Q: What does HISS give for a neutral Ru vacancy defect in RuNb3 [P4/mmm] (32 atoms per supercell)?
A: The electronic density of states near the Fermi level (within about 0.4 eV) is 0.537 states/eV per atom.

Q: What does PBEsol give for PdIrLa2 [Fm-3m]?
A: The V/N is 22.7 Å3/atom.

Task: estimate the HSE12 result for Au incorporated on the Ru sublattice in Al4Cu2Ir2Ru [C2] (on 1 of 4 sublattice sites).
Answer: electronic density of states near the Fermi level (within about 0.4 eV) 0.339 states/eV per atom

Q: What does r2SCAN give for Pb substituting for Ta in TiTaV2Ge2 [P4mm] (1 in 4)?
A: The electronic density of states near the Fermi level (within about 0.4 eV) is 0.594 states/eV per atom.

Task: estimate the HSE06 result for La2ZnTiO6 [P21/c].
Answer: calculated bandgap 4.75 eV
Experimentally, it has a band gap of 3.9 eV (powder, diffuse reflectance).

Task: estimate the PET-OMat-S+D3(BJ) (machine-learned potential) result for a neutral Ga vacancy defect (site 3 of 4) in Ga2PAs [Pmc21] (32-atom host supercell, chemical potentials taken from the elemental phases).
Answer: formation energy E_f 3.19 eV

Task: estimate the r2SCAN result for Ta2ScLuO8 [C2].
Answer: V/N 11.5 Å3/atom

Task: estimate the HSE12s result for a (100) film of Ir4Al (about 9 Å thick ({310} on the underlying cubic axes), with Cu for the outermost Ir).
Answer: electronic density of states near the Fermi level (within about 0.2 eV) 0.545 states/eV per atom

Task: estimate the r2SCAN result for NiLa3Si3 [Imm2].
Answer: E_f -0.77 eV per atom

Q: What does r²SCAN+rVV10 give for Sb incorporated on the Mg sublattice in sodalite-type Mg4P6N12S (on 1 of 8 sublattice sites)?
A: The net spin magnetic moment per cell is 1 μ_B and the maximum spin magnetic moment on a single atom is 0.273 μ_B.

Task: estimate the PBEsol result for As incorporated on the P sublattice in Nb2CP [P63/mmc] (25% As-doped).
Answer: electronic density of states near the Fermi level (within about 0.4 eV) 0.340 states/eV per atom

Task: estimate the r2SCAN result for neutral antisite Mg on the Au sublattice in Au2MgO4 [C2/c] (28 atoms per supercell).
Answer: calculated maximum bandgap in the neighbourhood of the Fermi energy 1.889 eV and calculated electronic gap between occupied and empty levels 0.000 eV

Q: What does r²SCAN+D3(BJ) give for Se incorporated on the Te sublattice (6-fold site) in sulphotsumoite (Bi3Te2S) (25% Se-doped)?
A: The calculated electronic gap between occupied and empty levels is 0.105 eV.

Task: estimate the r²SCAN+D3(BJ)-ATM result for O incorporated on the N sublattice (site 3 of 8) in Al4InSc3N8 [Pm] (6.25% O-doped).
Answer: net spin magnetic moment per cell 0.986 μ_B and maximum spin magnetic moment on a single atom 0.108 μ_B

Q: What does PBEsol+DMFT give for the Cu3Au-type Pt3V(311) surface (3.5-Å-thick slab)?
A: The calculated bandgap is 0.00 eV.

Task: estimate the r²SCAN+D3(BJ) result for Sb2Te5 [C2/m].
Answer: orientationally averaged effective hole mass (harmonic average) 0.253 m_0, G_Hill 7.50 GPa, Young's modulus (Voigt–Reuss–Hill average) 18.14 GPa and Poisson's ratio (Hill) 0.210